Ta$_2$Mo$_2$CN$_3$ (P4/mmm, #123), at p = 8 GPa | GGA-PBE | mean atomic volume: 10.3 A^3/atom
InLiO (P4/mmm, #123) | GGA-PBEsol | mean atomic volume: 13.2 A^3/atom
PdNi$_2$ (P6$_3$/mmc, #194), at p = 7.5 GPa | MEAM (force field) | mean atomic volume: 12.3 A^3/atom
B20 NiSi | DFT-LDA | mean atomic volume: 10.9 A^3/atom; vs measured: NiSi (Pnma): volume 12.09 Å³/atom (diffraction)